rhombohedral TiFeF6 (space group #148) by r2SCAN → average volume per atom 14 Å³/atom
VPtSi (space group Pnma) by r2SCAN → average volume per atom 14 Å³/atom
TlSnS2 (space group R-3) by r2SCAN → average volume per atom 25 Å³/atom
orthorhombic Ni2ThSi (space group #63) by r2SCAN → average volume per atom 17 Å³/atom
triclinic Se8S2Cl4 (space group #1) by r²SCAN+rVV10 → average volume per atom 28 Å³/atom
tetragonal Al2Co2Th (space group #139) by r2SCAN → average volume per atom 17 Å³/atom
stannite-type InMn2CuSe4 by r2SCAN → average volume per atom 25 Å³/atom
LiCaAlF6 (space group P312) by r²SCANh → average volume per atom 11 Å³/atom [measured: LiCaAlF6 (P-31c): volume 11.63 Å³/atom (diffraction)]
tetragonal Al4Mo2Dy (space group #139) by r2SCAN → average volume per atom 17 Å³/atom
orthorhombic CeAsTe (space group #62) by PBE → average volume per atom 28 Å³/atom
trigonal BiPbRbF6 (space group #143) by r2SCAN → average volume per atom 16 Å³/atom
hexagonal Sn3Zr5Sb (space group #193) by r2SCAN → average volume per atom 22 Å³/atom
orthorhombic CoCsS2 (space group #71) by r2SCAN → average volume per atom 29 Å³/atom
orthorhombic FeMg2H4 (space group #63) by r²SCAN+rVV10 → average volume per atom 9 Å³/atom
tetragonal ZrMn5Si8O24 (space group #125) by r²SCAN+U → average volume per atom 11 Å³/atom
tetragonal TaCu2AgTe4 (space group #111) by r²SCAN+D3 → average volume per atom 28 Å³/atom
tetragonal MgBa3ON2 (space group #123) by r2SCAN → average volume per atom 23 Å³/atom
cubic Mo3TiN3 (space group #221) by r2SCAN → average volume per atom 11 Å³/atom
triclinic InCsGe2Te6 (space group #1) by r²SCAN+rVV10 → average volume per atom 37 Å³/atom
tetragonal Ir5TaLu2Si2 (space group #127) by PBE → average volume per atom 16 Å³/atom
tetragonal Pb3Sc7 (space group #139) by r2SCAN → average volume per atom 24 Å³/atom
rocksalt GdO by PBE → average volume per atom 15 Å³/atom
monoclinic Sm4Sr3O9 (space group #12) by r2SCAN → average volume per atom 17 Å³/atom
BaPd2P4 (space group I4/mmm) by r2SCAN → average volume per atom 20 Å³/atom